Computed values

DFT (r2SCAN) gives Nb₃WO₈ (Cmmm) (ε_biax = -1% in the (010) plane) an average DOS within approximately ±0.4 eV of the Fermi level of 0.417 states/eV per atom, a strain energy per atom of 4.918 meV per atom and an average in-plane stress (σxx + σyy)/2 (tensile > 0) of -6.618 GPa.

DFT-PBEsol gives CuGaSn₂O₆ (Pmm2) a density of 6.515 g/cm3, an average nearest-neighbor distance of 2.024 angstrom, a lattice constant a of 3.120 angstrom, a cell length b of 7.728 angstrom, a c-axis length of 4.933 angstrom and a ⟨dNN⟩ (Ga site, 8-fold coordination) of 2.274 angstrom.

DFT-PBE predicts that W₃SeO₁₂ (Pmm2) has an atomic volume of 14 Å3/atom.

Experimentally, unstrained SiC (3C, F-43m) has a smallest direct gap of 6.0 eV (298 K). GW (G0W0 from PBE) gives 3C-SiC (F4̄3m) (ε_[110] = -3%, uniaxial) a computed lowest direct bandgap of 5.276 eV.

revPBE gives ScNbO₄ (P4̄m2) (remark: doubtful) an electron effective mass m* of 0.63 m0.

DFT (r2SCAN) gives PbCu₂S₂ (I4/mmm) a formation energy from the elements of -0.4 eV atom⁻¹.

DFT (r2SCAN) predicts that CdZnSn₄O₁₀ (Amm2) ((010) plane strained biaxially by +2%, remaining dimensions unchanged) has a strain energy per atom of 11.13 meV per atom and an average in-plane stress (σxx + σyy)/2 (tensile > 0) of 6.621 GPa.

DFT-PBEsol predicts that Cu₂TlS₂ (I4/mmm) has an average DOS within approximately ±0.2 eV of the Fermi level of 0.528 states/eV per atom.

HSE06@PBE gives Al4As3PO16 (I-4) a computed bandgap energy of 6.3 eV.

DFT-PBEsol predicts that Sr2YTaO6 (Amm2) (on the lattice of Sr2ScTaO6) has an average nearest-neighbor distance of 2.073 angstrom and a ⟨dNN⟩ (Y site, 6-fold coordination) of 2.089 angstrom.

In the lab, InS (Pnnm) at ambient pressure shows a volume of 23.29 Å³/atom (diffraction). SevenNet-0 (machine-learned potential) predicts that orthorhombic InS (Pnnm) (at 2 GPa) has an atomic volume of 23 Å3/atom.

r²SCAN+rVV10 predicts that SnSb₂O₆ (R3) has an atomic volume of 15 Å3/atom.

r²SCAN+rVV10 gives SbBN₂ (Cmm2) an average DOS within approximately ±0.4 eV of the Fermi level of 0.322 states/eV per atom.

DFT (r2SCAN) gives ZrTiSi₂ (Pmc2₁) (ε_[001] = -1%, uniaxial) a lattice constant a of 3.730 angstrom, a cell length b of 5.179 angstrom, a c-axis length of 6.727 angstrom, a density of 4.990 g/cm3, an average nearest-neighbor distance of 2.538 angstrom and a shortest Ti–neighbor distance in the first coordination shell of 2.654 angstrom.

rSCAN gives RuAl (P-6m2) an average DOS within approximately ±0.2 eV of the Fermi level of 0.457 states/eV per atom and an average Fermi velocity of 7.097 10⁵ m/s.

DFT-PBEsol predicts that AgCuO (Cmme) has an atomic volume of 15 Å3/atom.